crystal & symmetry & case & expt. & theory & remark & result \\
\hline
KCdSbCl$_{6}$ & P312 & (0001) in-plane biaxial strain of -3% & - & r2SCAN meta-GGA & - & cell volume per atom 30.6 Å3/atom \\
In$_{3}$Ga$_{3}$Sb$_{2}$P$_{4}$ & Cm & (001) in-plane biaxial strain of -1.6% & - & r2SCAN meta-GGA & - & cell volume per atom 25.0 Å3/atom \\
Ti$_{4}$SnGeAs$_{2}$Te$_{4}$ & I$\bar{4}$2m & at p = 4.5 GPa & - & HSE06+D3(BJ) & - & DOS within ~0.4 eV of E$_{F}$ 0.293 states/eV per atom \\
In$_{2}$Al$_{4}$N$_{3}$Sb$_{3}$ & P3m1 & - & - & r2SCAN meta-GGA & - & lowest ω$_{opt}$(Γ) (< 0 if imaginary) 30.83 cm^-1 \\
MgZn$_{3}$S$_{2}$Se$_{2}$ & R3m & +0.5% uniaxial strain parallel to [0001] & - & M06-HF & - & computed band gap 7.71 eV \\
2H-WS$_{2}$ & - & -1.5% uniaxial strain parallel to [1$\bar{1}$00] & - & r²SCAN+rVV10 & - & strain energy 3.234 meV/atom; σ (uniaxial, tension positive) -3.755 GPa \\
CoNi$_{2}$Cu & P4/mmm & - & - & HSE06 hybrid DFT & - & lowest ω$_{opt}$(Γ) (< 0 if imaginary) 145.5 cm^-1 \\
theta-MnN & - & (001) in-plane biaxial strain of +0.8% & - & r2SCAN meta-GGA & - & magnetization M 0.00 μ_B/atom \\
MgZnIn & F$\bar{4}$3m & - & - & PET-OMat-S (machine-learned potential) & - & G$_{Hill}$ 20.95 GPa; VRH-averaged elastic modulus E 54.32 GPa; elastic stiffness c11 68.36 GPa; elastic stiffness c12 32.61 GPa; elastic stiffness c44 23.28 GPa; ν (Hill average) 0.297 \\
NbVCu8 & Cmmm & - & - & DFT (PBEsol) & - & E$_{f}$ 0.04 eV per atom \\
BaYAgSTe$_{2}$ & Cmcm & - & - & PET-OMAD-S (machine-learned potential) & - & θ$_{D}$ from elastic constants 226.8 K \\
WMoIrRu & Pmmm & - & - & DFT (PBEsol) & - & ρ(300 K) 9.9 μΩ·cm \\
Mg6AuAg & I4/mmm & - & - & DFT (PBEsol) & - & lowest ω$_{opt}$(Γ) (< 0 if imaginary) 42.41 cm^-1 \\
LiK2AlCl6 & Fm-3m & - & - & DFT (PBEsol) & - & ν (Hill average) 0.261; longitudinal wave speed c$_{L}$ in a polycrystal 4.520 km s⁻¹; polycrystalline shear wave velocity 2.569 km s⁻¹; θ$_{D}$ from elastic constants 300.3 K \\
Pd$_{8}$TeS & P$\bar{4}$ & (001) in-plane biaxial strain of -0.8% & - & r2SCAN meta-GGA & - & lowest ω$_{opt}$(Γ) (< 0 if imaginary) 61.69 cm^-1 \\
CsTl$_{2}$NbSe$_{4}$ & I$\bar{4}$2m & at the lattice parameters of RbTl$_{2}$NbSe$_{4}$ & - & r2SCAN meta-GGA & - & ε(0) 14.6 \\
M'-GdTaO$_{4}$ & - & - & - & DFT (PBEsol) & without LO-TO splitting & ω$_{max}$(Γ) 792 cm^-1 \\
HfCu$_{2}$In & Fm$\bar{3}$m & - & - & BLYP & - & cell volume per atom 17.1 Å3/atom \\
Cd$_{3}$ZnSe$_{4}$ & Amm2 & - & - & HSE06 hybrid DFT & - & E$_{f}$ -0.78 eV per atom \\
B19 VPt & - & -1.6% uniaxial strain parallel to [010] & unstrained VPt (P4/mmm): volume 14.08 Å³/atom (diffraction) & HSE06 hybrid DFT & - & cell volume per atom 13.7 Å3/atom \\
Cd$_{3}$ZnHgSe$_{3}$Te$_{2}$ & Cm & - & - & HISS & - & computed band gap 1.15 eV \\
TiNbMo4 & P-3m1 & - & - & HSE06 hybrid DFT & - & bulk modulus B$_{0}$ 234 GPa \\
Li$_{3}$UO$_{4}$ & I4/mmm & +3% uniaxial strain parallel to [100] & - & HISS & - & computed band gap 5.16 eV \\
Fe$_{7}$Ni & R$\bar{3}$m & - & - & EAM (force field) & without LO-TO splitting & ω$_{max}$(Γ) 277 cm^-1 \\